Simulation summary

crystal; space group; system; functional; result; experiment
sodium yttrium selenide (NaYSe2); #166; (0001) biaxial strain, ε = -1.6%; DFT (PBEsol); "C33 63.69 GPa; C44 24.47 GPa; total energy per atom referenced to zero strain 4.206 meV per atom; average in-plane stress (tensile positive) -1.656 GPa; Hill-averaged Poisson ratio 0.247; polycrystalline P-wave velocity 4.231 km/s"; -
calcium ruthenium phosphide (CaRu2P2); #139; -; DFT (PBEsol); "C33 144.5 GPa; C44 75.78 GPa; Hill-averaged Poisson ratio 0.208; polycrystalline P-wave velocity 6.196 km/s; transverse wave speed cT in a polycrystalline solid 3.762 km/s; Debye temperature from elastic constants 494.4 K"; -
wurtzite CdSe; -; -; DFT (PBEsol); "C33 82.20 GPa; C44 12.71 GPa; Hill-averaged Poisson ratio 0.370; polycrystalline P-wave velocity 3.575 km/s; transverse wave speed cT in a polycrystalline solid 1.623 km/s; Debye temperature from elastic constants 178.9 K"; C33 81.7 GPa, C44 13.2 GPa, Poisson's ratio 0.37, longitudinal speed of sound 3.57 km/s (single crystal, low temperature, resonant Brillouin scattering), transverse speed of sound 1.54 km/s (single crystal, 300 K, piezoelectrically active shear mode), Debye temperature 181 K
ordered Ga0.25Al0.75N; #115; uniaxial [001] strain of +2%; DFT (PBEsol); "C33 293.8 GPa; C44 167.7 GPa; total energy per atom referenced to zero strain 2.312 meV per atom; uniaxial stress σ (positive in tension) 3.625 GPa; Hill-averaged Poisson ratio 0.252; polycrystalline P-wave velocity 9.317 km/s"; -
LuRu2Si2; I4/mmm; -; DFT (PBEsol); "C33 258.8 GPa; C44 69.05 GPa; Hill-averaged Poisson ratio 0.302; polycrystalline P-wave velocity 5.537 km/s; transverse wave speed cT in a polycrystalline solid 2.948 km/s; Debye temperature from elastic constants 389.9 K"; -
VWSi4; P4/mmm; -; DFT (PBEsol); "C33 493.4 GPa; C44 217.7 GPa; free-carrier plasma energy averaged over all directions 3.546 eV; intraband plasma frequency ωp (E ∥ ab) 3.937 eV; Drude plasma energy ħω_p along the c axis 2.593 eV; directionally averaged resistivity–mean free path product 18.80 10⁻¹⁶ Ω m²"; -
InTlS2-II; #166; -; DFT (PBEsol); "C33 83.72 GPa; C44 27.03 GPa; Hill-averaged Poisson ratio 0.302; polycrystalline P-wave velocity 3.619 km/s; transverse wave speed cT in a polycrystalline solid 1.929 km/s; Debye temperature from elastic constants 224.2 K"; -
ZnSiO3 ilmenite; -; -; DFT (PBEsol); "C33 310.4 GPa; C44 27.31 GPa; Hill-averaged Poisson ratio 0.350"; -
dolomite-type Cd0.5Mg0.5CO3; -; -; DFT (PBEsol); "C33 121.3 GPa; C44 42.21 GPa; Hill-averaged Poisson ratio 0.304; polycrystalline P-wave velocity 6.502 km/s; transverse wave speed cT in a polycrystalline solid 3.453 km/s; Debye temperature from elastic constants 528.0 K"; -
niobium aluminum carbide (NbAlC2); #156; -; r2SCAN meta-GGA; "C33 109.3 GPa; C44 111.5 GPa; free-carrier plasma energy averaged over all directions 1.961 eV; intraband plasma frequency ωp (E ∥ ab) 2.009 eV; Drude plasma energy ħω_p along the c axis 1.861 eV; directionally averaged resistivity–mean free path product 53.36 10⁻¹⁶ Ω m²"; -
BGaP2; #115; -; DFT (PBEsol); "C33 228.1 GPa; C44 100.5 GPa; Hill-averaged Poisson ratio 0.211; hardness (Vickers, empirical estimate) 12.67 GPa; polycrystalline P-wave velocity 7.739 km/s; transverse wave speed cT in a polycrystalline solid 4.684 km/s"; -
LiPt5; P6/mmm; -; r2SCAN meta-GGA; "C33 410.3 GPa; C44 67.30 GPa; Hill-averaged Poisson ratio 0.321; polycrystalline P-wave velocity 4.214 km/s; transverse wave speed cT in a polycrystalline solid 2.163 km/s; Debye temperature from elastic constants 277.8 K"; -
GaAl2N2As; I-4m2; -; DFT (PBEsol); "C33 175.8 GPa; C44 78.87 GPa; Hill-averaged Poisson ratio 0.314; hardness (Vickers, empirical estimate) 8.507 GPa; polycrystalline P-wave velocity 6.842 km/s; transverse wave speed cT in a polycrystalline solid 3.563 km/s"; -
beryllium hydride (BeH2); #152; -; DFT (PBEsol); "C33 89.46 GPa; C44 36.71 GPa; polycrystalline P-wave velocity 8.780 km/s; transverse wave speed cT in a polycrystalline solid 5.507 km/s; Debye temperature from elastic constants 933.0 K"; -
BN; #187; -; rev-vdW-DF2; "C33 34.91 GPa; C44 5.89 GPa; Hill-averaged Poisson ratio 0.220"; BN (cubic, F-43m): Poisson's ratio 0.12
HfSiC2; #156; -; DFT (PBEsol); "C33 238.8 GPa; C44 43.89 GPa; Hill-averaged Poisson ratio 0.340; polycrystalline P-wave velocity 5.885 km/s; transverse wave speed cT in a polycrystalline solid 2.895 km/s; Debye temperature from elastic constants 411.2 K"; -